Simulation summary

[PBE] PbCl2 (Fm-3m): bulk modulus K = 37 GPa; vs observed: PbCl2 (Pnma): bulk modulus = 34 GPa (powder, high-pressure XRD equation of state)
[PBE] YCoAl4 (Cmcm): highest spin moment of any atom = 0.000 μ_B
[HSE06@PBE] 4H-ZnSe: calculated lowest direct bandgap = 2.150 eV; vs observed: ZnSe (zincblende, F-43m): band gap = 2.7 eV (298 K)
[PBE] GaBP2 (P3m1): a-axis lattice constant = 3.526 Å, lattice parameter c = 5.960 Å, ρ_calc = 3.688 g/cm3, average nearest-neighbor distance ⟨d_NN⟩ = 2.091 Å
[r2SCAN] B2 CoAl (remark: doubtful): electron spin polarization in an energy window around E_F = 56.64 %, highest spin moment of any atom = 0.149 μ_B
[MACE-MPA-0 (machine-learned potential)] NbW3Si8 (C2/m): enthalpy of formation = -0.4 eV/atom
[GFN1-xTB (tight binding)] SnSi5 (P3m1): C44 = 30.71 GPa, isotropic Poisson ratio (VRH) = 0.291, empirical Vickers hardness estimate = 5.553 GPa, longitudinal acoustic velocity (polycrystalline average) = 6.377 km/s, isotropic aggregate V_S = 3.465 km/s, Debye temperature (elastic) = 402.3 K
[MACE-MPA-0 (machine-learned potential)] tetragonal HfO2, -1% biaxial strain in the (110) plane: V/N = 11 Å^3/atom; vs observed: unstrained HfO2 (P21/c): volume = 11.53 Å³/atom (diffraction)